DFT results

TiO$_{2}$ (titania) [Pbcn, No. 60], with the lattice vectors of GeO$_{2}$ by DFT (LDA) → calculated energy gap 2.61 eV [experimental value: TiO2 (Pbcn): band gap 3.18 eV (powder, nanostructure, valence-loss EELS and UV-VIS diffuse reflectance)]
Mn3Ni3Cd2C2 [P4mm] by DFT-PBE → calculated energy gap 0.00 eV
cubic barium titanium oxide by AM05 → calculated energy gap 1.80 eV [experimental value: band gap 3.41 eV (thermal gap from high-temperature equilibrium conductivity (above 600 C), conductivity minimum vs PO2)]
GaLuN$_{3}$Y [Imm2, No. 44] by PBE0@PBE → calculated energy gap 2.90 eV
InTe (indium monotelluride) [P6$_{3}$/mmc, No. 194], with the lattice vectors of InSe by r2SCAN+D3(BJ) → calculated energy gap 0.27 eV [experimental value: unstrained InTe (I4/mcm): band gap 0.22 eV (polycrystal, optical absorption)]
OSeTa [Cmmm, No. 65] by DFT-PBE → calculated energy gap 0.00 eV
Ag$_{2}$GeS$_{4}$Zn [I-4, No. 82], +1.5% biaxial (001) strain at constant perpendicular cell length by HSE06@PBE → calculated energy gap 1.99 eV [experimental value: unstrained Ag2GeS4Zn (phase not stated): band gap 2.5 eV (powder)]
SSeW, two-dimensional (2D) nanosheet by DFT-PBEsol → calculated energy gap 1.82 eV